| Formula | Space group | Case | Theory | Remark | Result | measured |
|---|---|---|---|---|---|---|
| AlGaIn2O6 | R3 | - | GGA-PBE | - | volume 11.0 Å³/atom | - |
| ordered PbS0.5Se0.5 | R-3m | with the lattice vectors of Hg2SSe | GGA-PBEsol | - | calculated band gap 0.00 eV | unstrained PbS0.5Se0.5 (alloy, Fm-3m): band gap 0.33 eV (300 K) |
| Ag2VNbO6 | Fm-3m | - | GGA-PBEsol | - | formation energy -1.71 eV/atom | - |
| CoNi3B4 | Pm | - | GGA-PBE | - | density of states within about 0.2 eV of the Fermi level 0.529 states/eV per atom | - |
| W3Ta | Cmmm | - | GGA-PBEsol | - | formation energy -0.06 eV/atom | - |
| YSn3 | Fm-3m | on the lattice of YCd3 | GGA-PBEsol | - | density of states within about 0.2 eV of the Fermi level 0.735 states/eV per atom; elastic constant C11 26.32 GPa; elastic constant C12 176.0 GPa; elastic constant C44 16.55 GPa | - |
| Ir2MgO4 | Fd-3m | under biaxial strain of +2% in the (001) plane | GGA-PBEsol | - | calculated band gap 0.88 eV | - |
| PtS2 | P-3m1 | +1% uniaxial strain along [1-100] | PBE+D3(BJ) | - | mean transverse strain -0.408 % | - |
| wurtzite CdS | - | at 4 GPa | r2SCAN meta-GGA | - | volume 23.9 Å³/atom | CdS (P63mc) at ambient pressure: volume 25.12 Å³/atom (diffraction) |
| CuGaF4 | R-3m | - | vdW-DF-cx | doubtful | density of states within about 0.2 eV of the Fermi level 0.316 states/eV per atom | - |
| LaCr2BO6 | R32 | - | GGA-PBE | not the ground state | volume 10.8 Å³/atom | - |
| GeSi3O8 | C2 | -0.5% uniaxial strain along [010] | PET-MAD-S 1.6 (machine-learned potential) | - | volume 14.3 Å³/atom | - |
| GaInZn3O6 | R3m | - | GGA-PBEsol | - | electron effective mass 0.18 m_e | GaInZn3O6 (R-3m): electron mass 0.2 m_e (Seebeck coefficient against carrier density) |
| Zn3HgCd2Te6 | P3m1 | ordered, space group P3m1, 30% unlike pairs | Stillinger-Weber (force field) | - | volume 31.0 Å³/atom | - |
| Hf3C2N | C2/m | under biaxial strain of +2.25% in the (010) plane | revTPSS | - | calculated band gap 0.00 eV | - |
| Zn2Ca3SrN4 | Amm2 | under biaxial strain of +1.5% in the (001) plane, other dimensions fixed | GGA-PBEsol | doubtful | electron effective mass 1.31 m_e | - |
| cubic ZrSrO3 | Pm-3m | - | r2SCAN meta-GGA | - | volume 14.3 Å³/atom | ZrSrO3 (Pnma): volume 13.79 Å³/atom (diffraction) |
| Hf3Sr2BaO9 | P4/mmm | - | MACE-MPA-0 (machine-learned potential) | - | volume 14.4 Å³/atom | - |
| Ti2MgO5 | Cmc2_1 | - | MACE-MPA-0 (machine-learned potential) | - | volume 11.7 Å³/atom | Ti2MgO5 (Cmcm): volume 11.37 Å³/atom (diffraction) |
| NbTa2HfC4 | Cm | under biaxial strain of -2.25% in the (001) plane | GGA-PBEsol | - | density of states within about 0.2 eV of the Fermi level 0.301 states/eV per atom; energy relative to the unstrained cell 26.63 meV/atom; mean in-plane stress, positive in tension -17.31 GPa | - |
| ZrHf3CAs3 | Amm2 | - | PET-OMAD-S (machine-learned potential) | without LO-TO splitting | highest zone-center phonon 493 cm-1 | - |
| GeBiSb3Te7 | P3m1 | - | HSE03 | - | calculated smallest direct gap 0.616 eV | - |
| ReSeTe | P-3m1 | - | rVV10 | - | volume 24.2 Å³/atom | - |
| Nb6PtPd | P4/mmm | - | GGA-PBEsol | - | density of states within about 0.2 eV of the Fermi level 1.038 states/eV per atom | - |
| ordered K0.5Na0.5Cl | P-3m1 | under biaxial strain of +1.5% in the (0001) plane, other dimensions fixed | DFT-LDA | - | hole mass (harmonic mean over directions) 1.254 m_e; energy relative to the unstrained cell 1.302 meV/atom; mean in-plane stress, positive in tension 0.855 GPa | - |
| BaFBr | P4/nmm | with the lattice vectors of BaFCl | GGA-PBE | - | calculated smallest direct gap 4.755 eV | unstrained BaFBr (P4/nmm): optical gap 7.6 eV (excitation spectrum threshold) |
| ZnMgGe2O6 | R3 | under biaxial strain of +1% in the (0001) plane | GGA-PBEsol | - | lattice constant a 5.019 Å; lattice constant c 13.74 Å; density 5.499 g/cm³; mean distance to the nearest neighbour 1.913 Å; shortest distance from Zn to its first shell of neighbours 1.998 Å; longest distance from Zn to its first shell of neighbours 1.998 Å | - |
| GaAl2As3 | P3m1 | - | DFT-LDA | - | lowest optical phonon at the zone centre (negative if imaginary) 61.20 cm⁻¹ | - |
| CuAgO4 | Imma | -1% [010] uniaxial strain | GGA-PBE | - | magnetic moment 0.02 μB/atom | - |
| low-temperature Li3AsO4 | - | under biaxial strain of +0.5% in the (001) plane | GGA-PBE | - | volume 10.9 Å³/atom | - |
| Na2SO4-V | - | - | PBE+D3(BJ) | - | electron effective mass 0.53 m_e | - |
| ordered Mg0.2Zn0.8O | C2/m | +2.25% [001] uniaxial strain, lateral dimensions fixed | r2SCAN+D4 | doubtful | hole mass (harmonic mean over directions) 0.902 m_e | - |